1. ordered YSc2.5Ga0.5N4 (C222, no. 21): SCAN conduction-band effective mass 0.28 m_e
2. AlCu2Ru (F-43m, no. 216): DFT-PBE (remark: without LO-TO splitting) ω_max(Γ) 298 cm⁻¹
3. GaRbH4 (I-4m2, no. 119), +4.5% shear strain between [001] and [110]: DFT-PBEsol average nearest-neighbor distance 1.829 Å, smallest first-neighbour distance of hydrogen 1.627 Å, maximum distance from H to its first-shell neighbors 1.629 Å
4. 3C-SiC (F-43m, no. 216), -2.4% uniaxial strain along [001]: DFT (LDA) computed minimum direct energy gap 4.512 eV; vs lab value: unstrained SiC (3C, F-43m): smallest direct gap 6.0 eV (298 K)
5. CdGeNAs (P3m1), at 2 GPa: DFT-PBEsol volume 19 Å³/atom
6. willemite-II Si3N4, -1% biaxial strain in the (001) plane: DFT-PBEsol volume 10 Å³/atom; vs lab value: unstrained Si3N4 (P63/m): volume 10.40 Å³/atom (295 K, diffraction)
7. NbZr2Ge6 (C222, no. 21): PET-OMat-S (machine-learned potential) bulk modulus B0 119 GPa
8. IrRu5MoW (Amm2, no. 38): PET-OMat-S (machine-learned potential) (remark: without LO-TO splitting) ω_max(Γ) 229 cm⁻¹
9. Ti2LaKO6 (Amm2, no. 38), +1% uniaxial strain along [001]: DFT-PBE softest optical mode frequency at q = 0 (negative if unstable) 64.81 cm⁻¹, average ε∞ 5.988, n∞ (orientational average) 2.447
10. Ca2NI (R-3m, no. 166), -3% uniaxial strain along [11-20]: DFT-PBEsol strain energy 7.030 meV/atom, uniaxial stress (tension positive) -3.482 GPa
11. Pb2ScAsS6 (Fm-3m, no. 225): DFT-PBEsol ΔHf -0.4 eV atom⁻¹
12. RuSbAs (Pmn2_1, no. 31): hybrid DFT (HSE06) computed Eg 0.7 eV
13. cubic TaScPb2O6 (Fm-3m, no. 225): DFT-PBE volume 14 Å³/atom
14. tetragonal PbTiO3 (P4mm), -2.4% biaxial strain in the (100) plane: DFT-PBE static εr 39; vs lab value: unstrained PbTiO3 (tetragonal perovskite, P4mm): static permittivity 200 (298 K)
15. GeSn2C3 (P3m1, no. 156), at 4 GPa: rev-vdW-DF2 lattice parameter a 3.013 Å, c 11.12 Å, density 6.573 g/cc, average nearest-neighbor distance 1.972 Å, smallest first-neighbour distance of carbon 1.447 Å, maximum distance from C to its first-shell neighbors 1.819 Å
16. ordered Mg0.125Cd0.375Zn0.5O (Pm, no. 6), +0.75% uniaxial strain along [001]: B3LYP computed Eg 2.2 eV
17. In3AlAs4 (R3m), -1.5% biaxial strain in the (0001) plane: DFT-PBEsol volume 27 Å³/atom
18. PdSi (Fm-3m, no. 225): DFT-PBE density 6.887 g/cc, average nearest-neighbor distance 2.531 Å, lattice parameter a 5.062 Å, shortest Pd–X distance (X any atom) 2.531 Å; vs lab value: PdSi (MnP type, Pnma): density 7.76 g/cm³
19. InRbSe (Cmcm, no. 63), on the lattice of RbAuSe: DFT-PBE (remark: doubtful) density of states within about 0.2 eV of the Fermi energy 0.312 states/eV per atom
20. Cd2SnSiO6 (R3), -1.2% biaxial strain in the (10-10) plane: AM05 conduction-band effective mass 0.21 m_e
21. TlScO2 (R-3m): DFT (LDA) (remark: without LO-TO splitting) ω_max(Γ) 519 cm⁻¹
22. InBNAs (P3m1, no. 156), at 0.5 GPa: DFT-PBEsol density of states within about 0.2 eV of the Fermi energy 0.380 states/eV per atom
23. GeSi7 (Cmm2), at 3 GPa: Tersoff (force field) volume 21 Å³/atom
24. Zr3Si3N8 (Pm, no. 6): PET-MAD-S 1.6 (machine-learned potential) softest optical mode frequency at q = 0 (negative if unstable) 42.22 cm⁻¹